Computed values

monoclinic Be8B2Cl5F17 (Pm) was studied in r²SCAN, where its volume equals 17.2 Å³ per atom. rhombohedral Li3Hf7Ir7Cu3Ga3Sb4 (R3) was studied in r²SCAN, where its density equals 12.94 g/cm³ and its cohesive energy equals 5.49 eV/atom. orthorhombic Sr2Bi2O5 (Pnma) was studied in the study of doping limits (r²SCAN, against HSE06's band edges), where its p-type doping limit above the valence-band top equals 0.50 eV and its n-type doping limit below the conduction-band bottom equals 0.17 eV. Within r²SCAN, Cs2KHgInTeS3 (P21/c) is found to have a net magnetic moment of 0.00 μB per atom. Within HSE06+D3, HgCdGeS4 (Pc) is found to have a formation energy of -0.47 eV per atom. Within r²SCAN, NbCo4Sb2Te2 (P42/m) is found to have a shear modulus of 31 GPa and a Young's modulus of 82 GPa. The hydrogen interstitial (H_i) in monoclinic BeIn2SiO6 (P21/c) was studied in the study of a defect in DD-RSH-CAM (with r²SCAN's lattice and size correction), where its interstitial hydrogen's donor level below the conduction-band bottom, by DD-RSH-CAM equals 0.05 eV, its defect's deepest level by DD-RSH-CAM, from the nearer band edge equals 0.05 eV and its formation energy of interstitial H⁺ at the valence-band top, from H2 gas, by DD-RSH-CAM equals -3.99 eV. ZnGeAs2 (Pmc21) was studied in the study of doping limits (r²SCAN, against HSE06's band edges), where its p-type doping limit above the valence-band top equals -0.54 eV and its n-type doping limit below the conduction-band bottom equals -0.27 eV. Within r²SCANh, monoclinic MgAu2P2S6 (C2) is found to have a volume of 23.1 Å³ per atom. The hydrogen interstitial (H_i) in cubic CuAl5O8 (F-43m) was studied in r²SCAN, against HSE06's band edges, where its defect's donor level, below the conduction-band bottom equals 1.62 eV, its defect's acceptor level, above the valence-band top equals 2.03 eV, its defect's deepest level, from the nearer band edge equals 1.11 eV and its formation energy of interstitial H⁺ at the valence-band top equals 1.16 eV. Within r²SCAN, tetragonal Hf5Pb2C3 (I4/mmm) is found to have a volume of 18.0 Å³ per atom. Within r²SCAN+rVV10, cubic PdPtIn2(111) surface (Fm-3m) is found to have a work function of 4.51 eV. Within r²SCAN, trigonal Y2HfN3 (P-3m1) is found to have a density of 8.21 g/cm³, an energy above competing phases of 10 meV/atom, a cohesive energy of 6.80 eV/atom and a states at Fermi level of 0.18 per eV per atom. Within r²SCAN, Y2TeO6 (P321) is found to have a shear modulus of 49 GPa and a Young's modulus of 131 GPa. Within HSE, Zn2SiO4-II is found to have a volume of 11.4 Å³ per atom. Experiment gives Zn2SiO4 (R-3) a volume of 12.46 Å³/atom (diffraction). monoclinic BiGaS3 (Cm) was studied in r²SCAN+rVV10, where its calculated least direct gap equals 2.09 eV. Within r²SCAN, tetragonal ZrVGe (P4/nmm) is found to have a largest atomic moment of 0.94 μB, a magnetisation of 0.00 T, a size of the spin polarisation at Fermi level of 0.00 % and a lead of parallel spins over the best other order of -14 meV per magnetic atom. Within r²SCAN+rVV10, rhombohedral K6PdAs2 (R-3m) is found to have a formation energy of -0.42 eV per atom. orthorhombic Sc3ZrP4(010) surface (Cmmm) was studied in RPBE (remark: on the ScP side of (010), O next to Sc, H to P), where its energy of H2O's fragments side by side in RPBE equals 0.15 eV. trigonal TiNbTc(0001) surface (P3m1) was studied in r²SCAN, where its surface energy equals 2.32 J/m². hexagonal K3Pd8Hg(0001) surface (P63/mmc) was studied in r²SCAN, where its surface energy equals 0.71 J/m². Ba3PO2N2H (C2/c) was studied in r²SCAN, where its change of the gap with temperature near 300 K at a fixed lattice, with r2SCAN's phonons equals -0.865 meV/K. tetragonal Rh2TiGe (I4/mmm) was studied in r²SCAN, where its shear modulus equals 79 GPa and its Young's modulus equals 211 GPa. Within r²SCAN, orthorhombic Sr2MgPt2(011) surface (Immm) is found to have a surface energy of 0.77 J/m². Within r²SCAN, monoclinic Mg9V2O12 (C2/m) is found to have a formation energy of -2.87 eV per atom. triclinic BiCuF8(001) surface (P-1) was studied in r²SCAN+rVV10, where its semilocal ionisation energy equals 11.08 eV and its semilocal electron affinity equals 9.23 eV. Within BEEF-vdW, on RPBE's structures, orthorhombic YNi4Ga(010) surface (Cmmm) (slab: large) is found to have an adsorption energy of H by BEEF-vdW of -0.41 eV, an adsorption energy of N by BEEF-vdW of -0.55 eV and an adsorption energy of H less that of N by BEEF-vdW of 0.13 eV. Within r²SCAN, cubic ordered BaZr0.5Ti0.5O3 (Fm-3m) is found to have an electronic permittivity by r2SCAN of 5.12. Within r²SCAN, monoclinic MnAl2O5 (Cc) is found to have a net magnetic moment of 0.38 μB per atom. Within r²SCAN+rVV10, Zn7GeF16 (Pm) is found to have a density of 4.89 g/cm³, an energy above competing phases of 50 meV/atom and a cohesive energy of 3.75 eV/atom. hexagonal Nb2S (P63/mmc) was studied in r²SCAN+D4, where its formation energy equals -0.67 eV per atom. orthorhombic Ti4SiB7 (Pmmm) was studied in GGA-PBEsol, where its net magnetic moment equals 0.00 μB per atom.